Crystal  Symmetry  System  Method  Result  lab value
monoclinic nickel tungstate  -  -1.2% uniaxial strain along [100]  GGA-PBE  volume 10.9 Å3/atom  unstrained NiWO4 (P2/c): volume = 10.65 Å³/atom (diffraction)
monoclinic GeSiO₄  P2₁, No. 4  -0.75% biaxial strain in the (001) plane  GGA-PBE  largest Ge–ligand distance in the first coordination shell 1.768 Å; strain perpendicular to the (001) plane 0.139 %  -